- Ga2HfPt (space group Cmcm, orthorhombic): DFT-PBEsol B0 162 GPa
- CrMnTa (space group Imma, orthorhombic): r2SCAN+rVV10 cell volume per atom 14 Å3/atom
- kesterite Cu2GeTe4Zn, +2% strain applied along the [100] axis: HISS+SOC cell volume per atom 27 Å3/atom
- Ag2GeS3SeZn (space group Cm, monoclinic): DFT-PBEsol formation enthalpy -0.3 eV atom⁻¹
- Cs2I4InNa (space group P2/m, monoclinic): DFT-r2SCAN smallest first-neighbour distance of indium 3.510 Å, distance from In to its farthest first-shell neighbor 3.515 Å
- Cd5MgTe6 (space group Pm, monoclinic): DFT-PBEsol formation enthalpy -0.5 eV atom⁻¹
- Ge2HfTa2Zr (space group I4mm, tetragonal): PET-OMAD-S (machine-learned potential) formation enthalpy -0.7 eV atom⁻¹
- AlAsCa2O6 (space group Fm-3m, cubic): DFT-r2SCAN static relative permittivity 25
- PtGe (space group P4/nmm): DFT-r2SCAN (remark: doubtful: it includes the strain energy of another functional's geometry) formation enthalpy -0.4 eV atom⁻¹; vs measured: PtGe (Pnma): formation enthalpy = -90.79 kJ/mol (direct synthesis calorimetry)
- BGa2P3 (space group P3m1, trigonal), (0001) biaxial strain, ε = -1.5%: DFT-HSE06 calculated smallest direct gap 1.857 eV
- Al4As2InP3 (space group R3m, rhombohedral), under an applied pressure of 1.5 GPa: DFT-r2SCAN (remark: without LO-TO splitting) maximum zone-center phonon frequency (no LO-TO splitting) 473 cm⁻¹
- Ag2CsKO4 (space group C2, monoclinic), (001) biaxial strain, ε = -3%: DFT-HSE06 calculated smallest direct gap 3.069 eV
- Ti4ZnInO2 (space group P-6m2), +2.4% biaxial strain in the (10-10) plane: rev-vdW-DF2 electronic DOS in a window of about ±0.2 eV centered on the Fermi energy 0.708 states/eV per atom, ΔE vs. the undeformed cell 11.11 meV atom⁻¹, average in-plane stress (σxx + σyy)/2 (tensile > 0) 5.625 GPa
- AsRuV (space group F-43m, cubic): DFT-r2SCAN shear modulus (VRH average) 62.68 GPa, Hill-averaged Young's modulus 170.1 GPa, elastic stiffness c11 264.9 GPa, elastic stiffness c12 165.0 GPa, elastic stiffness c44 72.93 GPa
- Au3Ca2Si (space group R-3m, rhombohedral): DFT (LDA) (remark: doubtful: it includes the strain energy of another functional's geometry) formation enthalpy -0.6 eV atom⁻¹
- Ba3SrTaNbO9 (space group P3m1): N12 calculated band gap 3.2 eV
- cubic Cl3MgRb: DFT (LDA) mean high-frequency relative permittivity 3.022, zero-frequency electronic refractive index (directional average) 1.738, Δn (ne − no) 0.000
- As2AuGe (space group C2/m, monoclinic), +3% biaxial strain parallel to (100), zero out-of-plane strain: DFT-PBEsol lowest optical-branch frequency at the BZ center (negative for an imaginary mode) 47.13 cm⁻¹
- SrPb2F6 (space group Immm): DFT-PBEsol B0 75 GPa
- CSi3 (space group P3m1, trigonal), under an applied pressure of 20 GPa: SCAN (remark: doubtful: the cell's symmetry or starting geometry may have kept it from a lower structure) cell volume per atom 12 Å3/atom
- AgS8Sc5 (space group F-43m, cubic): DFT (LDA) electron effective mass 0.57 m_e
- F6SnZn (space group P312, trigonal): DFT-r2SCAN electron effective mass 0.50 m_e
- Ga2Te5 (space group I4/m, tetragonal), -2.4% strain applied along the [001] axis: PET-OMAD-S (machine-learned potential) ΔE vs. the undeformed cell 3.409 meV atom⁻¹, longitudinal stress in uniaxial tension (+) or compression (−) -1.528 GPa
- GeLi2Te4Zn (space group I-4, tetragonal): PBEsol+D3(BJ) calculated smallest direct gap 1.270 eV